Calculated properties

- In2GaAlP4 in No. 115, -0.5% equibiaxial strain in (001): GLLB-SC hole effective mass (harmonic mean over directions) 0.259 m0
- CoCrS2Br2, freestanding sheet, biaxial strain ε_∥ = +1%: DFT (PBE) maximum site-projected spin moment 2.672 Bohr magnetons, strain energy 1.609 meV atom⁻¹, mean in-plane 2D stress (positive = tensile) 1.062 N/m
- YScInN3 in P3m1: DFT (PBE) Hill-averaged shear modulus G_H 95.89 GPa, VRH-averaged elastic modulus E 242.1 GPa, elastic modulus C11 328.2 GPa, elastic modulus C12 102.7 GPa, elastic modulus C13 85.02 GPa
- Ge3C in No. 115: PET-OMat-S (machine-learned potential) elastic modulus C44 70.83 GPa, Voigt-Reuss-Hill Poisson ratio ν_VRH 0.273, hardness (Vickers, empirical estimate) 7.402 GPa, polycrystalline longitudinal sound velocity 5.353 km/s, polycrystalline shear wave velocity 2.991 km/s, Debye temperature from elastic constants 382.4 K
- WMoIrPt in Pmm2: DFT (PBE) (remark: without LO-TO splitting) highest phonon wavenumber at q = 0 (without LO–TO splitting) 229 cm-1
- SrNi2As2 in No. 129: SevenNet-l3i5 (machine-learned potential) cell volume per atom 18 Å^3/atom
- CrNbTe4, freestanding sheet, biaxial strain ε_∥ = +1%: DFT (PBE) density of states within about 0.2 eV of the Fermi energy 0.433 states/eV per atom, spin polarization ratio near the Fermi energy -15.68 %, maximum site-projected spin moment 2.706 Bohr magnetons, strain energy 1.210 meV atom⁻¹, mean in-plane 2D stress (positive = tensile) 0.553 N/m
- Zr4CN3 in R-3m: DFT (PBEsol) cell length a 3.242 Å, cell parameter along the c axis 31.72 Å, density ρ 7.226 g/cm^3, average nearest-neighbor distance 2.283 Å, minimum first-shell distance around C 2.290 Å, distance from C to its farthest first-shell neighbor 2.290 Å
- Pb2GeTe3 in P3m1: DFT (PBE) formation energy per atom -0.3 eV/atom
- Mo2SeTe3 in P3m1: PBE+rVV10L theoretical E_g (direct) 0.735 eV
- PbSi4C5 in No. 119: DFT (PBEsol) cell volume per atom 12 Å^3/atom
- TiCoCl6 in No. 146: rVV10 cell volume per atom 23 Å^3/atom
- CsGaSeTe in Pmm2: DFT (PBEsol) formation energy per atom -0.6 eV/atom
- CdGeSb2Se5 in P3m1, -0.5% biaxial strain in the (0001) plane: rev-vdW-DF2 cell volume per atom 25 Å^3/atom
- TiO2 in No. 137: DFT (PBEsol) theoretical E_g (direct) 2.494 eV [experiment: TiO2 (anatase, I41/amd): smallest direct gap 3.5 eV]
- PtPdSi2 in No. 31, under 12 GPa pressure: LAK density of states within about 0.2 eV of the Fermi energy 0.212 states/eV per atom
- In3GaTeSe3 in No. 156: PBEsol+D3(BJ) theoretical E_g (direct) 0.261 eV
- Sn3P4 in No. 176: DFT (PBE) frequency of the lowest Γ-point optical mode (negative values denote imaginary frequencies) -146.1 cm-1
- TaMn3Zn4 in No. 65, +0.75% equibiaxial strain in (100): DFT (PBEsol) cell volume per atom 13 Å^3/atom
- MoMn in P4/mmm: DFT (PBEsol) density ρ 9.617 g/cm^3, average nearest-neighbor distance 2.567 Å, cell length a 2.972 Å, cell parameter along the c axis 2.950 Å, average distance from the Mo site to its 8 nearest neighbors 2.567 Å
- CdMnSeTe in No. 8, uniaxial strain ∥ [100]: -1.5%: DFT (r2SCAN) maximum site-projected spin moment 4.160 Bohr magnetons
- Zn4SnSiO8 in No. 12: HSE06@PBE theoretical E_g 3.2 eV
- B20 MnGe, in the unit cell of RuGe: DFT (r2SCAN) total magnetic moment per atom 1.3 μB per atom [experiment: unstrained MnGe (cubic B20 (FeSi type), P213): saturation moment per atom 1 μB (ceramic, high-field magnetisation)]
- SnSi2 in No. 156: DFT (LDA) (remark: doubtful) density of states within about 0.4 eV of the Fermi energy 0.146 states/eV per atom
- HfSnS2Se2 in Pm: PET-OMAD-S+D3(BJ) (machine-learned potential) Hill-averaged shear modulus G_H 24.84 GPa, VRH-averaged elastic modulus E 62.40 GPa, Voigt-Reuss-Hill Poisson ratio ν_VRH 0.256
- 4H-ZnS in No. 186, +1.5% biaxial strain in (0001), no Poisson relaxation: DFT (LDA) average nearest-neighbor distance 2.315 Å, minimum first-shell distance around Zn 2.312 Å, distance from Zn to its farthest first-shell neighbor 2.322 Å
- β-CuGaO2: DFT (PBEsol) cell volume per atom 12 Å^3/atom [experiment: volume 11.90 Å³/atom (293 K, diffraction)]
- CoPdNi2Si8 in No. 8, +0.8% equibiaxial strain in (001): DFT (r2SCAN) cell volume per atom 14 Å^3/atom
- AgSbS2 in R3m: hybrid DFT (HSE06) theoretical E_g 1.6 eV [experiment: AgSbS2 (miargyrite, monoclinic, Cc): band gap 1.72 eV (powder, diffuse reflectance spectroscopy)]
- AlGaO3 in No. 161: PBE+D3 theoretical E_g 3.6 eV [experiment: AlGaO3 (alloy, R-3c): band gap 6.45 eV (film, XPS energy-loss onset)]
- GaAl2BN4 in P3m1: DFT (PBEsol) hole effective mass (harmonic mean over directions) 0.750 m0
- ordered GaP0.625As0.375 in No. 6: DFT (PBEsol) hole effective mass (harmonic mean over directions) 0.165 m0